First-principles data

| compound | symmetry | system | functional | remark | result | observed |
|---|---|---|---|---|---|---|
| cesium hexafluoroaurate(V) | R3̄ | - | r²SCAN | - | formation energy -1.72 eV per atom | - |
| MgZnMo2N4 | P-3m1 | -3.6% uniaxial strain along [0001] | PBEsol | - | volume 9.5 Å³ per atom | - |
| Li2Ga2S3Te | C2 | - | SevenNet-0 (machine-learned potential) | - | formation energy -0.91 eV per atom | - |
| hexagonal Ge₂Bi₂Te₅ | - | -1.6% biaxial strain in the (0001) plane | PBE0@PBE | - | calculated band gap 1.47 eV | - |
| CdHgSeTe | Pmm2 | - | WC | doubtful: it includes the strain energy of another functional's geometry | formation energy -0.31 eV per atom | - |
| ZnNiO₂ | Pmmm | - | TASK | - | net magnetic moment 0.00 μB per atom | - |
| cesium trichlorocobaltate(II) | P6₃/mmc | - | HSE03 | - | largest spin moment on one atom 2.670 μB | ordered moment 3.11 μB (for Co, extrapolated to 0 K, by neutron diffraction, on a single crystal) |
| calcium scandium oxide | Pnma | +1.8% shear strain between [100] and [010] | PET-OMat-S (machine-learned potential) | - | energy relative to the unstrained cell 0.834 meV/atom; shear stress 1.231 GPa | - |
| NiAg₆ | R3̄m | - | PET-OMat-S (machine-learned potential) | - | volume 16.8 Å³ per atom | - |
| MgCdCoAs₂O₈ | P1 | -0.8% biaxial strain in the (001) plane | PBEsol | - | largest spin moment on one atom 2.568 μB; energy relative to the unstrained cell 0.982 meV/atom; mean in-plane stress, positive in tension -1.270 GPa | - |
| CaAgTeF | P4/nmm | +0.5% uniaxial strain along [001] | DD-r²SCANH | - | calculated smallest direct gap 2.546 eV | - |
| CoPt | P-3m1 | +0.5% biaxial strain in the (0001) plane | EAM (force field) | - | volume 13.1 Å³ per atom | unstrained CoPt (P4/mmm): volume 13.34 Å³/atom (diffraction) |